Simulation summary

When monoclinic Ba2FeV2O8(OH) (P21/m) is calculated with r²SCAN+U, the shear modulus is 40.5 GPa, the Young's modulus is 104 GPa, the Poisson ratio is 0.29, the density is 4.66 g/cm³, the hydrostatic bulk modulus is 80.8 GPa and the universal anisotropy index is 0.26.
When Li2SrPbBr6 (R3) is calculated with HSE06, the calculated least direct gap is 4.52 eV, the calculated band gap with spin-orbit coupling is 3.77 eV and the calculated least direct gap with spin-orbit coupling is 3.95 eV.
We ran r²SCAN+U+rVV10 on CsSn2VBr8 (P-1) and found that its other spins edge below the valence band top is 0.05 eV and its other spins edge above the conduction band bottom is 1.28 eV.
When rhombohedral La3YTi4O14 (R-3m) is calculated with r²SCAN, the shear modulus is 97.8 GPa, the Young's modulus is 251 GPa, the Poisson ratio is 0.28, the density is 5.53 g/cm³, the hydrostatic bulk modulus is 192 GPa and the universal anisotropy index is 0.03.
We ran r²SCAN+rVV10 on monoclinic RhSnS3 (P21/m) and found that its reflectance (450 nm) is 39 %, its reflectance (550 nm) is 39 %, its reflectance (633 nm) is 44 % and its reflectance (650 nm) is 47 %.
We ran r²SCAN+rVV10 on C16H16Au2Cl4CuN10 (C2/m) and found that its electrons per atom (filled shells, Cu 3d) is 9.2, its band centre from the valence band top (filled shells, Cu 3d) is -1.99 eV, its electrons per atom (filled shells, Au 5d) is 9.0, its band centre from the valence band top (filled shells, Au 5d) is -4.40 eV, its electrons per atom (filled shells, C 2p) is 2.7 and its band centre from the valence band top (filled shells, C 2p) is -4.49 eV.
Experimentally, Ce6B2C3Br3 (P2/m) has a volume of 22.21 Å³/atom (diffraction). We ran r²SCAN on monoclinic Ce6B2C3Br3 (P2/m) and found that its volume is 22.0 Å³/atom.
We ran r²SCAN+rVV10 shifted to the HSE06 gap on SrZrSe3 (Pnma) and found that its refractive index at 589 nm (along a) is 3.22, its refractive index at 589 nm (along b) is 3.88 and its refractive index at 589 nm (along c) is 3.29.
We ran r²SCAN on VRh4Pt2 (C2/m) and found that its colour CIELAB (L*) is 90, its colour CIELAB (a*) is 1, its colour CIELAB (b*) is 1 and its colour CIELAB (C*) is 2.
We ran r²SCAN+rVV10 on tetragonal Sc2SnTe (I41/amd) and found that its unscreened plasma energy of free electrons is 2.34 eV, its lowest plasmon is 15.65 eV, its sunlight absorbed by an opaque piece is 53 %, its daylight through a 10 nm film is 31 %, its width of hyperbolic range is 0.00 eV and its mean interband ε2 from 800 to 2500 nm is 20.
We ran r²SCAN on hexagonal Li8GeO6 (P63cm) and found that its bulk over shear modulus is 1.43, its longitudinal sound speed is 7.64 km/s, its transverse sound speed is 4.59 km/s, its mean sound speed is 5.08 km/s, its Debye temperature is 721 K and its minimum lattice thermal conductivity is 2.1 W/(m K).
When monoclinic La6Rh3P (P21/m) is calculated with r²SCAN, the formation energy is -0.84 eV/atom.
We ran r²SCAN on V2Ga (Cmcm) and found that its net magnetic moment is 0.00 μB/atom.
We ran r²SCAN on orthorhombic SrCu2Ga5 (Immm) and found that its unscreened plasma energy of free electrons is 5.53 eV, its least unscreened plasma energy over polarisations is 4.83 eV, its lowest plasmon is 13.46 eV, its plasmonic quality −ε1/ε2 at 633 nm is 0.32, its sunlight absorbed by an opaque piece is 32 % and its daylight through a 10 nm film is 13 %.
When Cs2AgCuBr4 (Fddd) is calculated with r²SCAN+rVV10, the mean Bader charge (Cs) is 0.85 e, the mean Bader charge (Ag) is 0.40 e, the mean Bader charge (Cu) is 0.51 e and the mean Bader charge (Br) is -0.65 e.
We ran r²SCAN+rVV10 on Sb3O2S2 (C2/m) and found that its formation energy is -0.76 eV/atom.